Computed values

triclinic MnO(OH)₂ (#2)
functional: r²SCAN+U
cell volume per atom: 8.3 Å3/atom

rhombohedral He₂NiO₂ (#166)
functional: r²SCAN+rVV10
cell volume per atom: 12.6 Å3/atom

tetragonal HoVRu₅Ge₂ (#123)
functional: DFT-PBE
cell volume per atom: 15.8 Å3/atom

rhombohedral KPd₂O₃ (#166)
functional: DFT-r2SCAN
cell volume per atom: 16.6 Å3/atom
experiment: volume 16.66 Å³/atom (293 K, diffraction)